Simulation summary

compound & space group & system & experimental value & functional & remark & result \\
\hline
AgTeF6 & Fm-3m, cubic & - & - & r2SCAN meta-GGA & - & a-axis length 8.601 angstrom \\
Nb2IrPd & P4/mmm, tetragonal & - & - & PET-MAD-S 1.6 (machine-learned potential) & - & V/N 16.1 Å3/atom \\
MgTi2Nb & P4/mmm, tetragonal & - & - & r2SCAN+SOC & - & V/N 18.6 Å3/atom \\
In2Sb4Te9 & Cm, monoclinic & - & - & sX-LDA & - & calculated E_gap 0.27 eV \\
ErNiAl(10-10) surface & P-62m, hexagonal & slab thickness = 6.0 Å & - & BEEF-vdW & - & near-Fermi-level density of states (DOS, window half-width ≈ 0.2 eV) 2.500 states/eV per atom; spin polarisation of the electronic states near the Fermi level -75.22 %; largest local magnetic moment (spin contribution) 2.545 μ_B \\
CaLaZn & I4mm, tetragonal & neutral La_Ca, 27 atoms/cell & - & DFT (PBEsol) & - & near-Fermi-level density of states (DOS, window half-width ≈ 0.4 eV) 1.010 states/eV per atom \\
CuAs2Se & P3m1 & Li substituting for Cu, 1 in 9 & - & rVV10 & - & near-Fermi-level density of states (DOS, window half-width ≈ 0.4 eV) 0.499 states/eV per atom \\
W2B & I4/mcm, tetragonal & Ni_W, 1 in every 16 substituted & - & r2SCAN meta-GGA & - & near-Fermi-level density of states (DOS, window half-width ≈ 0.4 eV) 0.448 states/eV per atom \\
Li3ZnSc8Ni4 & I4/mmm, tetragonal & - & - & GAM & - & V/N 18.4 Å3/atom \\
Sc2Fe3Si(10-10) surface & P63/mmc, hexagonal & slab thickness = 8.5 Å & - & PBEsol+DMFT & - & maximum long-time d-shell magnetic moment in the paramagnetic phase 2.015 μ_B; max. instantaneous d moment 2.373 μ_B \\
CeIr2Ge2 & P4/nmm, tetragonal & - & a = 4.24, c = 10.09 Å (diffraction) & DFT (PBEsol) & - & a-axis length 4.205 angstrom; c-axis length 10.06 angstrom; density 12.51 g/cm3; average nearest-neighbour interatomic distance 2.595 angstrom; min. internuclear distance 2.412 angstrom \\
Ti2Nb4Mo8AlAg & C2/m & - & - & DFT (PBEsol) & - & bulk elastic modulus 209 GPa \\
ordered Sr0.5Ca1.5Zn & P4mm, tetragonal & neutral V_Sr, 24-atom cell, μi = μi(pure element) & - & MACE-MPA-0 (machine-learned potential) & - & E_form 1.14 eV \\
InAl8 & I4/mmm, tetragonal & - & - & SevenNet-0 (machine-learned potential) & - & V/N 17.7 Å3/atom \\
NbVI6 & P-31m & neutral Ar interstitial, 24-atom cell & - & r2SCAN+D3(BJ) & doubtful & calculated energy separation between the highest filled and lowest empty states 0.120 eV \\
Ge4Sn5SiC6 & Cm, monoclinic & - & - & r2SCAN meta-GGA & - & average distance from Si to its 2 nearest neighbors 1.948 angstrom; average distance from Sn to its 2 nearest neighbors 2.235 angstrom \\
Au2CuSn3 & P312, trigonal & - & - & DFT (PBEsol) & - & near-Fermi-level density of states (DOS, window half-width ≈ 0.4 eV) 0.374 states/eV per atom \\
ordered Cd0.5Hg0.5Se(010) surface & Cm, monoclinic & slab thickness = 10.8 Å & - & HISS & - & ionization energy 6.25 eV \\
Hf2Nb2CN2 & Imm2, orthorhombic & - & - & r2SCAN+SOC & doubtful: it includes the strain energy of another functional's geometry & formation energy per atom -1.19 eV atom⁻¹ \\
MnHfSb2(10-10) surface & P-3m1, trigonal & slab thickness = 13.7 Å & - & PBEsol+DMFT & - & calculated E_gap 0.00 eV \\
Ta3Te4 & P63/m, hexagonal & - & - & r2SCAN meta-GGA & - & near-Fermi-level density of states (DOS, window half-width ≈ 0.4 eV) 0.374 states/eV per atom \\
CaLaAl2Si2 & P-3m1, trigonal & Zr_Ca, 1 in every 4 substituted & - & r2SCAN+D3(BJ) & - & substitutional energy 0.09 eV \\
RbCrSe2 & R3m & neutral Se vacancy (site 1 of 2), 28-atom cell, from the pure elements & - & HSE06 hybrid DFT & doubtful: it includes the strain energy of another functional's geometry & E_form 2.73 eV \\
CsHgBrI2(010) surface & P21/m, monoclinic & slab thickness = 16.8 Å & - & HSE06 hybrid DFT & - & calculated Eg^dir 3.346 eV \\